Calculated properties

Task: estimate the DFT (r2SCAN) result for GaMoO2 in P2/c.
Answer: energy of formation -1.44 eV/atom

Q: What does DFT (r2SCAN) give for TaV4S8 in Cm?
A: The energy of formation is -1.18 eV/atom.

Q: What does DFT (r2SCAN) give for Zr3SiC2 in P63/mmc?
A: The energy of formation is -0.92 eV/atom.

Task: estimate the r2SCAN+rVV10 result for MnSn3O8 in Pmmm.
Answer: energy of formation -1.94 eV/atom

Q: What does r2SCAN+rVV10 give for CsTbTeCl2 in P4/mbm?
A: The energy of formation is -2.20 eV/atom.

Q: What does r2SCAN+U give for CuNiVO4 in P4_122?
A: The energy of formation is -1.62 eV/atom.

Task: estimate the DFT (r2SCAN) result for Fe3Zn in Fm-3m.
Answer: energy of formation 0.04 eV/atom

Q: What does DFT (r2SCAN) give for KMgZrF7 in P2_1/c?
A: The energy of formation is -3.85 eV/atom.

Q: What does DFT (r2SCAN) give for RbBe2ScAl6V2O18 in R-3m?
A: The energy of formation is -3.07 eV/atom.

Task: estimate the DFT (r2SCAN) result for Cu2ZnSnS4 in I-4.
Answer: energy of formation -0.57 eV/atom
Experiment gives it a formation enthalpy of -468 kJ/mol (at 298 K, by reaction calorimetry from simple sulphides).

Task: estimate the r2SCAN+U+rVV10 result for Cu12Al13SiO27F in Pm.
Answer: energy of formation -2.45 eV/atom

Task: estimate the r2SCAN+rVV10 result for Ra5Sb4Te3 in C2/m.
Answer: energy of formation -1.34 eV/atom